{"compound": "ordered W1.5Mo1.5Ni", "space_group": "P4mm", "method": "MS-PBEl", "calculated band gap Eg [eV]": 0.00}
{"compound": "CS2", "space_group": "Cmce", "system": "at 1 GPa", "method": "rVV10", "calculated band gap Eg [eV]": 2.42}
{"compound": "GdO4Y", "space_group": "Cm", "method": "MACE-MPA-0 (machine-learned potential)", "isotropic shear modulus μ (Hill approximation) [GPa]": 48.00, "polycrystalline Young's modulus (Hill) [GPa]": 130.0, "Poisson's ratio (Hill)": 0.354, "polycrystalline longitudinal sound velocity [km/s]": 5.784, "polycrystalline transverse sound velocity [km/s]": 2.750, "Debye temperature from elastic constants [K]": 386.6}
{"compound": "CsDyO2", "space_group": "R-3m", "system": "on the lattice of RbDyO2", "method": "PBEsol+SOC", "magnetization M [μ_B/atom]": 1.23}
{"compound": "GeY", "space_group": "P6_3/mmc", "system": "initialized in the NiAs-type phase", "method": "PBEsol", "formation enthalpy [eV atom⁻¹]": -0.59}
{"compound": "MgBeSnPbAs4", "space_group": "C2", "system": "C2 order", "method": "r2SCAN", "remark": "doubtful: it includes the strain energy of another functional's geometry", "formation enthalpy [eV atom⁻¹]": -0.25}
{"compound": "AgK5O2Pd", "space_group": "P4/mmm", "system": "uniaxial [001] strain of -1%", "method": "HSE06", "a-axis lattice constant [Å]": 5.360, "c [Å]": 9.201, "density [g/cc]": 2.775, "average nearest-neighbor distance ⟨dNN⟩ [Å]": 2.582, "shortest O–neighbor distance in the first coordination shell [Å]": 2.054, "longest O–X distance (X = first-shell neighbor) [Å]": 2.054}
{"compound": "IrSiU", "space_group": "Pnma", "method": "LDA", "magnetization M [μ_B/atom]": 0.32}
{"compound": "AlAs2B4P3", "space_group": "R3m", "method": "PET-MAD-S 1.6 (machine-learned potential)", "elastic constant C44 [GPa]": 88.17, "Poisson's ratio (Hill)": 0.176, "empirical-model Hv [GPa]": 15.22, "polycrystalline longitudinal sound velocity [km/s]": 8.317, "polycrystalline transverse sound velocity [km/s]": 5.215, "Debye temperature from elastic constants [K]": 709.0}
{"compound": "hafnium(IV) chloride", "space_group": "P2/c", "system": "(001)-plane biaxial strain: -2%", "method": "rev-vdW-DF2", "energy relative to the unstrained structure [meV/atom]": 2.322, "average in-plane stress (tensile positive) [GPa]": -0.583}
{"compound": "C4F12O5Sb2", "space_group": "C2/c", "method": "vdW-DF3-opt1", "volume per atom [Å^3/atom]": 13.7, "expt.": "volume 14.76 Å³/atom (diffraction)"}
{"compound": "ordered MgSnP1.5As0.5", "space_group": "C2", "method": "HSE06", "calculated smallest direct gap [eV]": 1.886, "isotropic shear modulus μ (Hill approximation) [GPa]": 28.75, "polycrystalline Young's modulus (Hill) [GPa]": 74.49, "Poisson's ratio (Hill)": 0.296, "polycrystalline longitudinal sound velocity [km/s]": 5.186, "polycrystalline transverse sound velocity [km/s]": 2.794}
{"compound": "Ti5Mo4Ru", "space_group": "P4/mmm", "method": "MACE-MPA-0 (machine-learned potential)", "remark": "without LO-TO splitting", "highest phonon wavenumber at q = 0 (without LO–TO splitting) [cm-1]": 286}
{"compound": "CrCu2", "space_group": "I4/mmm", "method": "PBEsol", "remark": "not the ground state; doubtful", "volume per atom [Å^3/atom]": 11.2}
{"compound": "Cu3MnZn4", "space_group": "P4/mmm", "system": "(100)-plane biaxial strain: -1.5%", "method": "PBEsol", "volume per atom [Å^3/atom]": 12.3}
{"compound": "NpSb2", "space_group": "P4/nmm", "method": "PET-OMat-S (machine-learned potential)", "remark": "not the ground state", "isotropic shear modulus μ (Hill approximation) [GPa]": 32.32, "polycrystalline Young's modulus (Hill) [GPa]": 83.18, "elastic constant C11 [GPa]": 112.9, "elastic constant C12 [GPa]": 71.66, "elastic constant C13 [GPa]": 32.97, "elastic constant C33 [GPa]": 96.78}
{"compound": "CFeIrMgRu", "space_group": "Pmmm", "method": "PBEsol", "remark": "not the ground state", "formation enthalpy [eV atom⁻¹]": -0.02}
{"compound": "O2PbS2Sr2", "space_group": "C2/m", "method": "PBEsol", "Debye temperature from elastic constants [K]": 257.6}
{"compound": "GdCuOSe", "space_group": "P4/nmm", "method": "r2SCAN", "K0 [GPa]": 89}
{"compound": "Fe4O5", "space_group": "Cmcm", "method": "rev-vdW-DF2", "remark": "not the ground state", "density of states within about 0.4 eV of the Fermi energy [states/eV per atom]": 1.060, "near-EF spin polarization [%]": -42.75, "maximum atom-resolved spin moment [μB]": 3.699}
{"compound": "Al2C2NbZr3", "space_group": "P-6m2", "method": "WC", "remark": "doubtful: it includes the strain energy of another functional's geometry", "formation enthalpy [eV atom⁻¹]": -0.69}
{"compound": "Al9NiRu2Ta4", "space_group": "P4mm", "method": "HSE06", "remark": "without LO-TO splitting", "highest phonon wavenumber at q = 0 (without LO–TO splitting) [cm-1]": 391}
{"compound": "Fe9Al3O2", "space_group": "P-3m1", "method": "r2SCAN", "calculated band gap Eg [eV]": 0.00}
{"compound": "BaO6SrTaZr", "space_group": "P4_2/mmc", "method": "r2SCAN", "density of states within about 0.4 eV of the Fermi energy [states/eV per atom]": 0.196, "energy relative to the F-43m ordering [meV/atom]": -2.412}
{"compound": "calcium molybdenum oxide", "space_group": "P4/nbm", "method": "MS-PBEl", "remark": "doubtful: it includes the strain energy of another functional's geometry", "formation enthalpy [eV atom⁻¹]": -2.44, "expt.": "CaMoO4 (I41/a): formation enthalpy -369.5 kcal/mol, or -2.671 eV/atom (298 K)"}
{"compound": "C6H16Al2Cl4N2", "space_group": "P-1", "system": "+1% uniaxial strain along [010], other dimensions held", "method": "HSE06+D3", "average nearest-neighbor distance ⟨dNN⟩ [Å]": 1.309, "shortest Cl–neighbor distance in the first coordination shell [Å]": 2.113, "longest Cl–X distance (X = first-shell neighbor) [Å]": 2.114}
{"compound": "RhTa", "space_group": "Pmma", "method": "PBEsol", "density of states within about 0.2 eV of the Fermi energy [states/eV per atom]": 0.958, "average Fermi velocity [10⁵ m/s]": 4.134}
{"compound": "CoCu5Pd3", "space_group": "Imm2", "method": "TM", "remark": "doubtful: the cells may be in different spin or electronic states, so their differences needn't come from the stated change", "density of states within about 0.2 eV of the Fermi energy [states/eV per atom]": 0.964, "near-EF spin polarization [%]": -65.89, "maximum atom-resolved spin moment [μB]": 1.870}
{"compound": "ordered Ir3Sn0.5Ge0.5", "space_group": "P4/nbm", "method": "PBEsol", "volume per atom [Å^3/atom]": 14.8}
{"compound": "ordered NbSn1.5Ge0.5", "space_group": "Fdd2", "system": "uniaxial [001] strain of +1.2%", "method": "r2SCAN", "a-axis lattice constant [Å]": 5.647, "unit-cell edge length b [Å]": 18.34, "c [Å]": 9.962, "density [g/cc]": 7.912, "average nearest-neighbor distance ⟨dNN⟩ [Å]": 2.811, "shortest Ge–neighbor distance in the first coordination shell [Å]": 2.730}
{"compound": "MgRu2Ta", "space_group": "P4/mmm", "method": "SevenNet-0 (machine-learned potential)", "isotropic shear modulus μ (Hill approximation) [GPa]": 32.80, "polycrystalline Young's modulus (Hill) [GPa]": 89.69, "elastic constant C11 [GPa]": 223.5, "elastic constant C12 [GPa]": 110.6, "elastic constant C13 [GPa]": 93.22, "elastic constant C33 [GPa]": 98.53}
{"compound": "thortveitite-type indium digermanate", "system": "under +1.5% shear between [001] and [010]", "method": "r2SCAN-L", "electron band mass [m0]": 0.25}